DFT results

- SrTiO3 (P4mm): r2SCAN formation energy -3.45 eV/atom; vs experimental value: SrTiO3 (Pm-3m): formation enthalpy = -1671 kJ/mol (298 K, Kubaschewski's thermochemical tables)
- Co21GaTiB6 (Fm-3m), statistically disordered mixed crystal: r2SCAN formation energy -0.17 eV/atom
- GdTaxNb1−xO4 (x = 0.875) (C2/c), statistically disordered mixed crystal: r2SCAN formation energy -3.50 eV/atom
- BxAl1−xN (x = 0.625) (P6_3/mmc), statistically disordered mixed crystal: r²SCAN+rVV10 (remark: The cell didn't keep the structure that is given, since its atoms lie 0.38 Å (rms) from their sites, so its values are those of a distorted form) formation energy -1.21 eV/atom
- V2SeS3 (C2/m): r²SCAN+rVV10 formation energy -0.98 eV/atom
- MgV1.25Al0.75O4 (I41/a), random alloy: r²SCAN+U formation energy -2.93 eV/atom
- tetragonal VTi2O6 (P4_2/mnm): r²SCAN+U formation energy -3.00 eV/atom
- SnxZr1−xSe2 (x = 0.121) (P-3m1), statistically disordered mixed crystal: r²SCAN+rVV10 formation energy -1.41 eV/atom
- Ge(Se1−xSx)2 (x = 0.75) (I-42d), statistically disordered mixed crystal: r²SCAN+rVV10 formation energy -0.37 eV/atom
- Ni1.5Fe1.5P (I-4), statistically disordered mixed crystal: r2SCAN formation energy -0.33 eV/atom
- TlUBr6 (Cc): r²SCAN+rVV10 formation energy -1.32 eV/atom
- cubic DySe (Fm-3m): r2SCAN formation energy -2.02 eV/atom
- ScxHf1−xRu (x = 0.733) (Pm-3m), statistically disordered mixed crystal: r2SCAN formation energy -0.67 eV/atom
- MnIr1−xRhx (x = 0.25) (P4/mmm), statistically disordered mixed crystal: r2SCAN formation energy -0.46 eV/atom
- AlN1−xAsx (x = 0.067) (P6_3mc), statistically disordered mixed crystal: r2SCAN formation energy -1.45 eV/atom
- tetragonal RhBaB (P4/nmm): r²SCAN+rVV10 formation energy -0.47 eV/atom
- Cu2ZnSi0.25Ge0.75Te4 (I-42m), statistically disordered mixed crystal: r²SCAN+rVV10 formation energy -0.20 eV/atom
- CaMnxTi1−xO3 (x = 0.25) (Pnma), statistically disordered mixed crystal: r²SCAN+U formation energy -3.23 eV/atom
- (YxCa1−x)2Ru2O7 (x = 0.25) (Fd-3m), statistically disordered mixed crystal: r2SCAN formation energy -2.12 eV/atom
- NixMg1−xPdF6 (x = 0.75) (R-3), statistically disordered mixed crystal: r²SCAN+U formation energy -1.95 eV/atom
- orthorhombic KGeO3H (Cmc2_1): r2SCAN formation energy -1.73 eV/atom
- tetragonal Mn4Si7 (P-4c2): r2SCAN formation energy -0.24 eV/atom; vs experimental value: formation enthalpy = -308.5 kJ/mol (298 K)
- (BixIr1−x)2Te3 (x = 0.875) (R-3m), statistically disordered mixed crystal: r²SCAN+rVV10 formation energy -0.23 eV/atom
- SnSe0.1Te0.9 (Pnma), random alloy: r²SCAN+rVV10 formation energy -0.29 eV/atom